Calculated properties

| Crystal | Space group | Case | Method | Result | measured |
|---|---|---|---|---|---|
| CsLi₂P | Pmmn | - | r²SCAN | ionisation energy of a hydrogen-like donor 38.0 meV; effective donor Bohr radius aD 15.9 Å; total (electronic + ionic) dielectric constant ε0 for screening of a point charge 12.3 | - |
| PrVO3 | Pnma | - | HSE06 | formation enthalpy -3.19 eV atom⁻¹ | - |
| O₆SbTaTi | Cc | - | r²SCAN | formation enthalpy -2.72 eV atom⁻¹ | - |
| SSn₄Te₃(100) surface | Pmn2₁ | - | r²SCAN | surface energy γ 0.15 J/m^2 | - |
| AuMgY | P6̄2m | neutral Mg vacancy, magnesium-rich environment | r²SCAN | E_f 1.57 eV | - |
| sodium metathioantimonite | C2/m | - | r²SCAN | volume 23.6 Å³/atom | NaSbS2 (P-1): volume 23.95 Å³/atom (diffraction) |
| CGaV₂ MAX phase(101̄0) surface | - | - | the study of adsorption in HSE06+D4 (starting from r²SCAN's structures) | ΔE_ads of Cl (HSE06-D4) -1.77 eV | - |
| Ni₂Sb₂Sr(105) surface | I4/mmm | spin-paired calculation | r²SCAN+rVV10 | surface energy γ 0.80 J/m^2 | - |
| N₆Sr₅Ti₂ | P1̄ | - | the study of doping limits (r²SCAN, against HSE06's band edges) | depth of the n-type pinning level below the bottom of the conduction band -0.62 eV | - |
| Ba₁₅CrP₄₈ | P1 | - | r²SCAN+rVV10 | formation enthalpy -0.77 eV atom⁻¹ | - |
| Ag₂HgS₃SeSn | P1 | - | r²SCAN+rVV10 | ρ_calc 5.96 g cm⁻³; energy above the lowest-energy combination of other phases 26 meV per atom; cohesive energy Ec 3.10 eV atom⁻¹ | - |
| Mg₄O₉V₂ | P3̄c1 | - | r²SCAN | ρ_calc 3.83 g cm⁻³; energy above the lowest-energy combination of other phases 70 meV per atom; cohesive energy Ec 5.57 eV atom⁻¹ | - |